First-principles data

crystal, symmetry, method, remark, magnetic moment [μB per atom], experimental value
Ti₃VO₅, Cm, r2SCAN, the magnetic order is undecided, 0.00, -
SiSeF₈, I4̄, r2SCAN+rVV10, -, 0.00, -
Nb₃Fe₂Pd, Fd3̄m, PBEsol, -, 0.00, -
Ga₂NbO₅, P1̄, r2SCAN, the magnetic order is undecided, 0.01, -
ZnPdGa₂Te₅, Pnc2, r2SCAN+rVV10, -, 0.00, -
YW₄B, C2/m, r2SCAN, -, 0.00, -
boron nitride (BN), P6₃/mmc, HSE06+D3, -, 0.00, -
HfMo₂O₆, P2₁/c, r2SCAN+rVV10, -, 0.00, -
V₆(PO₄)₄(OH)₃F, P1, r2SCAN+U, -, 0.00, -
manganochromite (manganese(II) chromite), -, r2SCAN+U, -, 0.14, "saturation moment per atom = 0.171 μB (spinel, net moment below Curie temperature, conical spiral structure)"
L21 Ni₂FeSn, -, r2SCAN, -, 0.00, -
cubic disilver oxide, -, r2SCAN+rVV10, -, 0.00, -
Bi₂SnS₅, P2₁/m, r2SCAN, -, 0.00, -
M'-gadolinium orthotantalate, -, r2SCAN, -, 0.00, "GdTaO4 (C2/c): saturation moment per atom = 1.147 μB (powder, saturating magnetisation at 2 K and 9 T)"
Ba₂Mn₃CuSb₃Te, P4/nmm, r2SCAN, -, 0.00, -
ScBi₃As₄, P3m1, r2SCAN+rVV10, -, 0.00, -
Li₂CaNiS₃, R3m, r2SCAN, the magnetic order is undecided, 0.29, -
BaSn₂, P3̄m1, r2SCAN, -, 0.00, -
BaRuI₆, P3̄1m, r2SCAN, the magnetic order is undecided, 0.25, -
Y₃O₄, C2/m, r2SCAN, -, 0.00, -
MgReN₃, Ama2, r2SCAN, -, 0.00, -
Sc₂In, P6₃/mmc, r2SCAN, the magnetic order is undecided, 0.31, -
rhombohedral diantimony tritelluride, -, r2SCAN+rVV10, -, 0.00, -
MnFe₂IrO₆, Ibca, HSE06, the magnetic order is undecided, 0.40, -